Simulation summary

Measurements on AlN (F-43m) find a smallest direct gap of 5.93 eV (film, spectroscopic ellipsometry). Calculations on the (001) facet of rock salt AlN (8.1 Å thick film) with HSE06 yield a calculated smallest direct gap of 4.312 eV.

Calculations on Cd6SeS5 in Cm with PET-OMAD-S+D3(BJ) (machine-learned potential) yield a volume of 25 Å³ per atom.

With RPBE, we obtain for the (110) facet of TiNbRu2 in P4/mmm (6.5 Å thick film) a work function of 4.1 eV.

Calculations on the (110) surface of Sc4AlN5 in I4/mmm (8.9 Å film) with LDA yield an ionization energy of 3.7 eV.

Calculations on the (110) facet of L10 NiFe in P4/mmm (5.3 Å thick film) with PBE yield a magnetic moment of 1.7 μB per atom.

With PBEsol, we obtain for In substituting for Cd (site 1 of 5) in Cd5S3Se2 in R3m (6.67% In) a lattice constant a of 4.215 Å, a lattice constant c of 51.53 Å, a mean distance from the doped site to its 4 nearest neighbours of 2.593 Å and a change in volume per atom of 1.150 %.

With RPBE, we obtain for a 2D form of In6Se5S in Cm (1 monolayer) (remark: doubtful) an electron affinity of 4.3 eV.

Calculations on the (11-20) surface of KBiO3 in R-3c (9.1 Å film) with PET-OMat-S (machine-learned potential) yield a surface energy of 0.6 J/m².

With PBE, we obtain for Fe incorporated on the Pt sublattice (Fe_Pt) in K2PtS2 in C2/m (on 1 of 7 sublattice sites) a calculated widest gap near the Fermi level of 0.681 eV and a calculated gap between filled and empty levels of 0.681 eV.

Calculations on the (11-20) facet of wurtzite MgSe (6.3 Å thick film) with PBEsol yield a mean distance to the nearest neighbour of 2.518 Å, a distance between the film's outermost nuclei of 4.489 Å and a shortest distance between two atoms of 2.495 Å.

With RPBE, we obtain for the (110) surface of Li3In in Fm-3m (4.7 Å film) (remark: doubtful: it includes the strain energy of another functional's geometry) a surface energy of 0.5 J/m².

With PET-MAD-S 1.6 (machine-learned potential), we obtain for P incorporated on the S sublattice (P_S) in TaMoS2Se2 in P-6m2 (on 1 of 8 sublattice sites) (remark: doubtful: it includes the strain energy of another functional's geometry) a substitution energy of 1.9 eV.

Calculations on the (010) facet of In3Al2As4Sb in Cm (4.3 Å thick film) with PET-OMat-S (machine-learned potential) yield a surface energy of 0.4 J/m².

With PBE, we obtain for In incorporated on the Sn sublattice (In_Sn) in ordered Sn0.25Si0.25Ge0.5 in P3m1 (dopant: In, 11.1%) a density of states within about 0.4 eV of the Fermi level of 0.124 states/eV per atom.

Calculations on N substituting for C in Nb2CAs MAX phase in P63/mmc (25% N) with r²SCAN yield a lattice constant a of 3.345 Å, a lattice constant c of 11.83 Å, a mean distance from the doped site to its 6 nearest neighbours of 2.201 Å and a change in volume per atom of -0.243 %.

When Au (fcc, Fm-3m) is measured, the mean surface energy is 1.4 J/m² (solid surface tension). With EAM (force field), we obtain for the (001) facet of Au (12.2 Å thick film) a surface energy of 0.9 J/m².